Computed values

r²SCAN gives O₄SnZn₃ (Imm2) (remark: doubtful: it includes the strain energy of another functional's geometry) an enthalpy of formation of -1.38 eV per atom.
SevenNet-0 (machine-learned potential) predicts that ordered PbS₀.₅Se₀.₅ (R3̄m) has a compression modulus of 46 GPa.
HSE06@PBE gives In2Si2O7 (C2/m) (+1.5% biaxial strain in the (100) plane) a theoretical minimum direct band gap of 4.269 eV.
GGA-PBE predicts that hcp Re (P63/mmc) (+1.6% uniaxial strain along [1-100], other dimensions held) has a theoretical energy gap of 0.00 eV. When unstrained Re (P63/mmc) is measured, the band gap is 0 eV (a metal, no gap).
HSE06@PBE gives a nanosheet of GeI₂LaY (-0.75% biaxial strain in its plane) a theoretical energy gap of 0.68 eV.
PBE+U gives Na4CuCrF8 (P4/mmm) a largest single-site spin moment (m_max) of 3.580 μB.
RPBE gives GeSi₂Sn₃ (Imm2) an enthalpy of formation of 0.13 eV per atom.
mBJ predicts that Al₂O₆SrZr (I4̄2m) has a harmonic average of the effective mass of holes over crystal directions of 1.152 m0.
non-SCC DFTB (tight binding) predicts that silicon dicarbide (P3̄m1) (+1% biaxial strain in the (0001) plane, other dimensions held) has a strain energy per atom of 3.477 meV atom⁻¹ and a half-trace of the in-plane stress tensor (compression negative) of 5.806 GPa.
SevenNet-l3i5 (machine-learned potential) predicts that PZT 50/50 (P4mm) has an enthalpy of formation of -2.38 eV per atom.
GGA-PBEsol predicts that Ba₂O₆SnTi (Fm3̄m) (remark: doubtful) has an electron band mass of 0.47 m0.
HSEsol predicts that ordered Al₀.₇₅In₀.₂₅N (Pm3̄m) has a theoretical minimum direct band gap of 4.520 eV.
GGA-PBE gives Au₂CoCuPd₂ (Pm) (-1% biaxial strain in the (001) plane) a theoretical energy gap of 0.00 eV.
r²SCAN predicts that orthorhombic nickel germanide has an electronic DOS in a window of about ±0.2 eV centered on the Fermi energy of 0.304 states/eV per atom.
DFT-LDA predicts that ordered MoS₁.₇₅Se₀.₂₅ (Cm) has a harmonic average of the effective mass of holes over crystal directions of 0.760 m0.
GGA-PBEsol gives Ga₂PdPt (P4/mmm) (remark: doubtful) a c of 6.125 Å.
PET-OMat-S (machine-learned potential) predicts that Al₈CuNi₆Pt (Pmmm) (-1% uniaxial strain along [001]) has an average volume per atom of 12.5 A^3/atom.
GFN1-xTB (tight binding) gives ordered MoS₁.₅Se₀.₅ (P3m1) (at 1.5 GPa) (remark: doubtful: it relaxed to a cell whose proportions differ from the given one's by over 8%) an average volume per atom of 17.9 A^3/atom.
vdW-DF gives cubic strontium hafnate an average volume per atom of 14.6 A^3/atom.
GGA-PBEsol gives ordered NbAs₀.₅P₀.₅ (Pc) (+1.5% uniaxial strain along [001]) a unit-cell edge length a of 4.770 Å, a b-axis length of 4.764 Å, a c of 6.296 Å, a density of 7.351 g/cm^3, an avg. NN distance r_NN of 2.551 Å and a smallest first-neighbour distance of phosphorus of 2.544 Å.
GGA-PBEsol predicts that titanium orthosilicate (I4₁md) has a harmonic average of the effective mass of holes over crystal directions of 1.531 m0.
GGA-PBEsol predicts that Ge2Si3 (Imm2) has an average volume per atom of 21.0 A^3/atom.
GGA-PBEsol predicts that CaPbSe₂ (R3̄m) has a unit-cell edge length a of 4.233 Å, a c of 20.98 Å, a density of 6.201 g/cm^3 and an avg. NN distance r_NN of 2.979 Å.
GGA-PBEsol gives ordered Ge₀.₂₅Si₀.₇₅ (P2/m) a lowest optical phonon frequency at Γ (imaginary shown as negative) of 76.81 1/cm.
r²SCAN gives Au₅Ba (P6/mmm) (+4.5% uniaxial strain along [1-100]) an average volume per atom of 22.5 A^3/atom. Measurements on unstrained Au5Ba (P6/mmm) find a volume of 21.23 Å³/atom (diffraction).
GGA-PBEsol gives CdTe₃Zn₂ (P6₃mc) a unit-cell edge length a of 4.370 Å, a c of 21.71 Å, a density of 5.789 g/cm^3 and an avg. NN distance r_NN of 2.658 Å.
PET-OMat-S (machine-learned potential) gives CFHgKO₃ (P6̄m2) a single-crystal elastic constant C44 of 13.25 GPa, a Voigt-Reuss-Hill Poisson ratio ν_VRH of 0.360, a longitudinal wave velocity of the polycrystalline aggregate of 3.905 km/s, a transverse elastic wave velocity in the polycrystal of 1.828 km/s and a θ_D^el of 245.5 K.
r²SCAN gives MoNb₃O₆ (R3) (+0.5% biaxial strain in the (0001) plane) a unit-cell edge length a of 4.907 Å, a c of 16.36 Å, a density of 6.874 g/cm^3, an avg. NN distance r_NN of 2.093 Å, a smallest first-neighbour distance of oxygen of 2.087 Å and a maximum distance from O to its first-shell neighbors of 2.167 Å.
GGA-PBEsol gives NaNO2 (Imm2) (-1.2% biaxial strain in the (100) plane) a maximum distance from O to its first-shell neighbors of 1.266 Å and a lattice strain perpendicular to the (100) planes of 1.258 %.
GGA-PBE predicts that lithium nitrate (R3̄c) has a unit-cell edge length a of 4.754 Å, a c of 15.39 Å, a density of 2.280 g/cm^3 and an avg. NN distance r_NN of 1.450 Å. Experimentally, it has a = 4.692, c = 15.22 Å and a density of 2.38 g/cm³ (298 K).
PET-OMAD-S (machine-learned potential) predicts that a nanosheet of hafnium disulfide (remark: without LO-TO splitting) has a highest Γ-point phonon frequency of 316 1/cm.
DFT-LDA gives SiSSe (P3m1) a theoretical minimum direct band gap of 1.335 eV.